{"compound": "tetragonal Sc₂NbZn", "space_group": "P4/mmm, No. 123", "method": "HSE06 hybrid DFT", "remark": "doubtful: it includes the strain energy of another functional's geometry", "formation energy from the elements [eV/atom]": -0.11}
{"compound": "tetragonal Si₅GeSn₄", "space_group": "I4̄m2, No. 119", "method": "SCAN", "remark": "doubtful", "average electron effective mass [m_e]": 0.10}
{"compound": "trigonal KCdBiCl₆", "space_group": "P312, No. 149", "method": "DFT (PBEsol)", "C33 [GPa]": 12.38, "C44 [GPa]": 6.02, "VRH Poisson's ratio": 0.327, "longitudinal sound speed in the polycrystalline material [km/s]": 2.534, "transverse sound velocity vt of the polycrystalline aggregate [km/s]": 1.286, "Debye temperature from elastic constants [K]": 136.5}
{"compound": "tetragonal Cu₂VS₄", "space_group": "P4̄2m, No. 111", "method": "DFT (PBEsol)", "computed band gap Eg [eV]": 0.00}
{"compound": "trigonal SrHOBr", "space_group": "P3m1, No. 156", "method": "r2SCAN+D4", "computed band gap Eg [eV]": 5.01}
{"compound": "tetragonal Au₂MnGeS₄", "space_group": "I4̄, No. 82", "method": "PBEsol+SOC", "net spin moment [μB/atom]": 0.00}
{"compound": "rhombohedral caesium hexafluorobromate", "space_group": "R3̄m, No. 166", "system": "+2.25% (112̄0) biaxial strain, out-of-plane dimension fixed", "method": "HSE06 hybrid DFT", "minimum optical phonon frequency ω_min at the Γ point (imaginary modes negative) [cm⁻¹]": -26.73}
{"compound": "orthorhombic TaNb₃Rh₄In₂", "space_group": "Amm2, No. 38", "method": "r2SCAN+rVV10", "remark": "doubtful: it includes the strain energy of another functional's geometry", "enthalpy of mixing ΔH_mix from the I4/mmm end members Ta₂Rh₂In and Nb₂Rh₂In [meV/atom]": 2.460}
{"compound": "ilmenite nickel(II) titanate", "system": "+4.5% [11̄00] uniaxial strain, lateral dimensions fixed", "method": "rigid-ion Morse (force field)", "remark": "not the ground state; without LO-TO splitting", "highest-frequency Γ mode without LO–TO splitting [cm⁻¹]": 771, "lab value": "unstrained NiTiO3 (R-3): highest zone-centre phonon 705 cm⁻¹ (powder, Raman spectroscopy)"}
{"compound": "gamma titanium aluminide", "system": "uniaxial strain ε = -2% along [001]", "method": "HSE06 hybrid DFT", "near-Fermi-level density of states (DOS, window half-width ≈ 0.2 eV) [states/eV per atom]": 0.562, "average band velocity magnitude at EF [10⁵ m/s]": 5.410, "strain energy Es [meV/atom]": 3.561, "σ_uniaxial (tensile > 0) [GPa]": -2.900}
{"compound": "rhombohedral MgCdO₂", "space_group": "R3m, No. 160", "method": "DFT (PBEsol)", "minimum optical phonon frequency ω_min at the Γ point (imaginary modes negative) [cm⁻¹]": 83.66}
{"compound": "tetragonal Ag₂Cu₂TiTe₄", "space_group": "I4̄2m, No. 121", "method": "r2SCAN+SOC", "volume [Å³ per atom]": 26.6}
{"compound": "tetragonal ScSnTe", "space_group": "P4/nmm, No. 129", "system": "biaxially strained by -1% in the (001) plane", "method": "SevenNet-0 (machine-learned potential)", "strain energy Es [meV/atom]": 1.803, "average in-plane stress (tensile positive) [GPa]": -1.173}
{"compound": "SnGeCO6", "space_group": "P312", "method": "r2SCAN meta-GGA", "average electron effective mass [m_e]": 0.23}
{"compound": "orthorhombic KMg₂InSe₂S₂", "space_group": "Fmm2, No. 42", "method": "DFT-LDA", "formation energy from the elements [eV/atom]": -1.05}
{"compound": "monoclinic lanthanum sesquiselenide", "space_group": "P2₁/m, No. 11", "method": "DFT (PBEsol)", "remark": "without LO-TO splitting", "highest-frequency Γ mode without LO–TO splitting [cm⁻¹]": 186}
{"compound": "4H-silicon carbide", "system": "biaxially strained by -2.4% in the (0001) plane", "method": "r2SCAN meta-GGA", "lattice parameter a [Å]": 3.003, "c-axis lattice parameter [Å]": 10.12, "density ρ [g/cm3]": 3.371, "mean nearest-neighbor separation [Å]": 1.850, "minimum first-shell distance around C [Å]": 1.849, "maximum first-shell bond length around carbon [Å]": 1.887, "lab value": "unstrained SiC (4-layer polytype, P63mc): density 3.21 g/cm³ (ceramic, sintered, mixed 4H/6H, powder with 0.6 wt% O); unstrained SiC (4H, P63mc): a = 3.08 Å (may contain about 1 at% Al, X-ray diffraction)"}
{"compound": "SnHgS2", "space_group": "P3m1", "method": "r2SCAN+SOC", "remark": "doubtful: it relaxed to a cell whose proportions differ from the given one's by over 8%", "formation energy from the elements [eV/atom]": -0.33}
{"compound": "Ge5Si3", "space_group": "Cm", "system": "+2% biaxial strain in the (010) plane", "method": "B3LYP+SOC", "computed Eg (direct) [eV]": 1.149, "strain energy Es [meV/atom]": 9.565, "average in-plane stress (tensile positive) [GPa]": 3.274}
{"compound": "trigonal PtSnTe₃S", "space_group": "P3m1, No. 156", "system": "uniaxial strain ε = -0.5% along [112̄0]", "method": "rVV10", "volume [Å³ per atom]": 27.0}
{"compound": "monoclinic CsAgCdO₂", "space_group": "C2/m, No. 12", "method": "WC", "remark": "doubtful: it includes the strain energy of another functional's geometry", "formation energy from the elements [eV/atom]": -0.87}
{"compound": "cubic Nd₃BaN", "space_group": "Pm3̄m, No. 221", "method": "PET-OMat-S (machine-learned potential)", "volume [Å³ per atom]": 29.4}
{"compound": "tetragonal CuGeP₂", "space_group": "I4̄2d, No. 122", "method": "PET-OMAD-S (machine-learned potential)", "modulus of rigidity (Hill average) [GPa]": 19.91, "Young's modulus (Voigt–Reuss–Hill average) [GPa]": 55.66, "C11 [GPa]": 104.0, "C12 [GPa]": 90.01, "C13 [GPa]": 79.72, "C33 [GPa]": 110.9}
{"compound": "In2GaAl2P3Sb2", "space_group": "Cm", "method": "r2SCAN+D3(BJ)", "average electron effective mass [m_e]": 0.41}